formula & space group & system & method & remark & static dielectric constant κ & experiment \\
\hline
HfSiC₂ & P6₃mc, No. 186 & +1% isotropic strain within the (0001) plane & DFT (PBE) & doubtful & 16 & - \\
RbLuAsI & R3m, No. 160 & - & DFT (PBEsol) & - & 12 & - \\
Al3InN4 & Pm-3m & - & DFT-LDA & - & 41 & - \\
orthorhombic tridymite (silica) & C222₁, No. 20 & +1.2% isotropic strain within the (001) plane & DFT (PBE) & - & 4 & unstrained SiO2 (phase not stated): static permittivity = 3.9 \\
Si2N2O & Cmc21 & +2% uniaxial strain along [010] & DFT (PBE) & - & 6 & unstrained Si2N2O (Cmc21): static permittivity = 6.17 (dielectric measurement at 1 MHz) \\
Tl2SiF6 & Fm-3m & -1% biaxial strain in the (111) plane & DFT (PBEsol) & doubtful & 14 & - \\
MgZn2O3 & P-3m1 & at 9 GPa & PBE+D4 & - & 16 & - \\
NaYbSe₂ & R3̄m, No. 166 & - & DFT (PBE) & - & 15 & - \\
Na₂PdC₂ & P3̄m1, No. 164 & -2% isotropic strain within the (0001) plane & DFT (PBEsol) & doubtful & 12 & - \\
CsNaCl₂ & R3̄m, No. 166 & +3% isotropic strain within the (0001) plane & DFT (PBE) & - & 9 & - \\
SnSi₂GeO₈ & P1, No. 1 & - & DFT (PBEsol) & - & 5 & - \\
GaAl2P3 & P3m1 & -2.4% biaxial strain in the (0001) plane, other dimensions held & DFT-LDA & - & 11 & - \\
Al2PAs & P3m1 & +2.4% shear strain between [1-100] and [0001] & DFT (PBEsol) & - & 11 & - \\
HfO2 & P42/nmc & +0.8% biaxial strain in the (001) plane & DFT (PBEsol) & - & 99 & unstrained HfO2 (phase not stated): static permittivity = 24 \\
CaCdZnS₃ & P3m1, No. 156 & -1% isotropic strain within the (0001) plane & DFT (PBE) & - & 9 & - \\
InAlN₂ & R3̄m, No. 166 & - & DFT (PBE) & - & 32 & - \\